WC gives VTiSiC$_{3}$ [P3m1, no. 156] (sheared by +2.4% between the [11$\bar{2}$0] and [1$\bar{1}$00] axes) a mean density of states in a window of roughly ±0.2 eV centred on E$_{F}$ of 0.432 states/eV per atom, an energy relative to the unstrained structure of 2.066 meV per atom and a shear stress σ$_{s}$ of 2.393 GPa.

PBEsol predicts that BaCaCuIn [R3m, no. 160] has a cell volume per atom of 34 Å³/atom.

r2SCAN predicts that RbLiHfF$_{6}$ [P312, no. 149] has a static k value of 6.

PBEsol predicts that Na$_{2}$BrI [R$\bar{3}$m, no. 166] has a frequency of the lowest Γ-point optical mode (negative values denote imaginary frequencies) of 59.75 cm^-1.

rigid-ion Morse (force field) gives Mg$_{2}$Zn$_{2}$SnSiO$_{8}$ [C2/m, no. 12] a bulk modulus K of 156 GPa.

rMS-RPBEl gives InGa$_{3}$P$_{2}$Sb$_{2}$ [P3m1, no. 156] ((0001)-plane biaxial strain: +3%, cell clamped out of plane) a calculated band gap of 0.0 eV.

optPBE-vdW gives Cu$_{3}$Al$_{3}$SiSe$_{8}$ [P$\bar{4}$, no. 81] a formation enthalpy of -0.6 eV atom⁻¹.

MS2 gives half-Heusler ScPdBi [F$\bar{4}$3m, no. 216] a cell volume per atom of 22 Å³/atom.

r²SCAN+rVV10 predicts that TaNb$_{2}$Ga [P4/mmm, no. 123] has a mean density of states in a window of roughly ±0.2 eV centred on E$_{F}$ of 0.468 states/eV per atom and an average electron speed at the Fermi level of 3.869 10⁵ m/s.

HSE06 gives Na2AgCl3 [Immm] (+2% biaxial strain in the (001) plane) a calculated band gap of 4.0 eV.

HSE06 gives NaHClBr [Cm] (+0.75% biaxial strain in the (100) plane) a calculated band gap of 5.7 eV.

optPBE-vdW predicts that FePd$_{2}$Cu [P4/mmm, no. 123] (+1.5% uniaxial strain parallel to [001]) has a cell volume per atom of 14 Å³/atom.

rVV10 predicts that Li$_{2}$AlGaS$_{3}$Se [P1, no. 1] has a cell volume per atom of 21 Å³/atom.

LDA gives Cs4IF3 [Pm-3m] (remark: doubtful: the cell and its end members may not have kept one structure) an enthalpy of mixing ΔH$_{mix}$ from the Fm$\bar{3}$m end members CsF and CsI of 307.5 meV per atom.

HSE06 gives Ni$_{2}$Co$_{3}$Pd [P$\bar{6}$m2, no. 187] (-1.5% isotropic strain within the (11$\bar{2}$0) plane) (remark: doubtful: the run may have ended in a false, metastable or unconverged electronic or spin state) a total magnetic moment per atom of 1.4 μ_B/atom.

SOGGA gives InCu [P63/mmc] (at 20 GPa) a frequency of the lowest Γ-point optical mode (negative values denote imaginary frequencies) of 147.0 cm^-1.

r2SCAN predicts that AgAlTe$_{2}$ (silver aluminum telluride) [Pmn2$_{1}$, no. 31] (-0.8% isotropic strain within the (100) plane) has a frequency of the lowest Γ-point optical mode (negative values denote imaginary frequencies) of 21.03 cm^-1.

r2SCAN gives Zr$_{6}$HfAl [P$\bar{6}$m2, no. 187] a mass per unit volume of 7.015 g cm⁻³, an average nearest-neighbor distance of 3.099 Å, a unit-cell parameter a of 6.361 Å, a unit-cell edge length c of 5.085 Å and a ⟨d$_{NN}$⟩ (Zr site, 12-fold coordination) of 3.163 Å.

HSE06 predicts that CaAg$_{2}$S$_{2}$ [P$\bar{3}$m1, no. 164] has a cell volume per atom of 21 Å³/atom.

PBEsol predicts that stannite Cu$_{2}$CdSnTe$_{4}$ (+0.8% uniaxial strain parallel to [001]) (remark: without LO-TO splitting) has a highest optical phonon frequency at Γ of 184 cm^-1. Experimentally, unstrained Cu2CdSnTe4 (I-42m) has a highest zone-centre phonon of 196 cm⁻¹ (powder, Raman).

RPA@r²SCAN gives TaNbCr4C4N2 [Imm2] an enthalpy of mixing ΔH$_{mix}$ from the Amm2 end members NbCr$_{2}$C$_{2}$N and TaCr$_{2}$C$_{2}$N of -1.506 meV per atom.

PBEsol gives Cd$_{2}$Be$_{2}$S$_{3}$Se [R3m, no. 160] (-1% uniaxial strain parallel to [1$\bar{1}$00]) a static k value of 9.

r2SCAN predicts that HfCuPtPd [Pmmm, no. 47] has a mass per unit volume of 14.59 g cm⁻³, an average nearest-neighbor distance of 2.772 Å, a unit-cell parameter a of 3.832 Å, a unit-cell edge length b of 4.005 Å, a unit-cell edge length c of 4.030 Å and a ⟨d$_{NN}$⟩ (Cu site, 12-fold coordination) of 2.798 Å.

mBEEF predicts that VHf2NbC4 [Pmmm] (remark: doubtful: it includes the strain energy of another functional's geometry) has a formation enthalpy of -0.7 eV atom⁻¹.